Computed values

| Formula | Symmetry | System | Functional | Remark | Volume [Å³/atom] | experiment |
|---|---|---|---|---|---|---|
| WTa4C5 | R-3m, no. 166 | (0001)-plane biaxial strain: +1.5% | r²SCAN | - | 11.2 | - |
| GeSi3O8 | P-4, no. 81 | - | rigid-ion Morse (force field) | doubtful | 17.9 | - |
| Ge8SSe4Te3 | Pm, no. 6 | under uniaxial strain of +4.5% in the [010] direction | rev-vdW-DF2 | - | 25.3 | - |
| Ga3Sc2BN6 | Cm, no. 8 | - | PBE | - | 11.4 | - |
| B2 CoFe | Pm-3m, no. 221 | - | EAM (force field) | - | 11.4 | volume = 11.66 Å³/atom (diffraction) |
| SnSiGe2O8 | P-1, no. 2 | (001)-plane biaxial strain: +0.5% | SevenNet-0 (machine-learned potential) | - | 10.0 | - |
| SnMoSe4 | P-6m2, no. 187 | - | rev-vdW-DF2 | - | 23.0 | - |
| ZrTiO4 | Cmmm | +3% uniaxial strain along [001] | LDA | - | 11.4 | - |
| NbTa2HfC4 | I4/mmm, no. 139 | (110)-plane biaxial strain: +0.75% | PET-MAD-S 1.6 (machine-learned potential) | - | 11.5 | - |
| Nb5Ta2C7 | C2/m, no. 12 | ordered, space group C2/m, 48% unlike pairs | PET-OMat-S (machine-learned potential) | - | 11.4 | - |
| CdGeN2 | R3m, no. 160 | - | PET-MAD-S 1.6 (machine-learned potential) | - | 13.6 | - |
| MoW2O9 | Cmmm, no. 65 | (010)-plane biaxial strain: -3% | LDA | - | 14.0 | - |
| Al3Ga3N2P4 | Cm, no. 8 | - | LDA | - | 16.6 | - |
| In2SeS | P-6m2, no. 187 | - | LDA | - | 26.6 | - |
| ZrHfO4 | P-4m2, no. 115 | under uniaxial strain of +1% in the [110] direction | PBEsol | - | 11.0 | - |
| Si4C3Ge | Pmm2, no. 25 | 4 GPa | rev-vdW-DF2 | - | 13.1 | - |
| ZnPbSSe | P3m1, no. 156 | - | PET-MAD-S 1.6 (machine-learned potential) | - | 28.3 | - |
| TaHfN2 | P-3m1, no. 164 | - | r²SCAN | - | 11.3 | - |
| SnSc2PdO6 | P-6m2, no. 187 | - | MACE-MPA-0 (machine-learned potential) | - | 12.8 | - |
| Nb3Hf2C2N3 | Imm2 | - | r²SCAN | - | 11.3 | - |
| YCrO3 | Pnma | -1% biaxial strain in the (100) plane | r²SCAN | not the ground state | 10.9 | - |
| Nb2CO | P-6m2 | - | PBEsol | - | 11.1 | - |
| MgSrF4 | R-3m, no. 166 | - | PBEsol | - | 12.9 | MgSrF4 (P21): volume = 13.31 Å³/atom (298 K, diffraction) |
| Ni3Pd3GeSi2 | P-6, no. 174 | (0001)-plane biaxial strain: -2% | PBEsol | - | 12.5 | - |